GeC (space group R3m), neutral Ge vacancy (site 4 of 5), 30-atom cell | B3LYP (remark: doubtful) | calculated largest spacing between adjacent energy levels near the Fermi level 1.106 eV | total spin magnetic moment of the cell 2 Bohr magnetons
molybdenum digermanide (space group Pnma) | PET-MAD-S 1.6 (machine-learned potential) | average volume per atom 15.6 Å3/atom; vs measured: volume 15.65 Å³/atom (diffraction)
LiSbTe2 (space group P-3m1) | PBEsol | elastic Debye temperature θD 209.7 K
CdLi₄Na₂Cl₈ (space group I4/mmm), neutral Cd on the Na site (Cd(Na)), vs. pure elements, 30 atoms/cell | SevenNet-0 (machine-learned potential) | formation enthalpy 1.86 eV
Ga₂CO (space group P3m1) | PW91 | density of electronic states g(E) within roughly 0.2 eV on either side of the Fermi level 0.121 states/eV per atom
Na₂KAsO₄(100) surface (space group I4̄2m), 11.5 Å thick layer | PBEsol | calculated direct band gap 3.282 eV
cesium oxide(112̄0) surface (space group R3̄m), 10.7 Å thick layer | HSE06@PBE | calculated VBM–CBM gap 1.81 eV; vs measured: Cs2O (R-3m): band gap 2.0 eV (n-type)
Si₂CGe (space group Pmm2), O atom occupying a C lattice site (O(C)), 1 out of 8 | vdW-DF-cx | density of electronic states g(E) within roughly 0.4 eV on either side of the Fermi level 0.087 states/eV per atom
rock-salt lead selenide(110) surface, 8.8 Å thick layer | HSE06 | E_vac − E_CBM 3.32 eV; vs measured: PbSe (Fm-3m): electron affinity 4.2 eV
WTaO₄(010) surface (space group Cmmm), 3.5 Å thick layer | PBEsol (remark: doubtful) | density of electronic states g(E) within roughly 0.2 eV on either side of the Fermi level 0.435 states/eV per atom
filled skutterudite Fe₄LaP₁₂, Al atom occupying a Fe lattice site (Al(Fe)), 25% Al doping | LDA | density of electronic states g(E) within roughly 0.4 eV on either side of the Fermi level 0.175 states/eV per atom
Ta₂Se₅ (space group Pmmn), sheet, 1-layer | PBE+D3(BJ) | cleavage energy 0.29 J/m²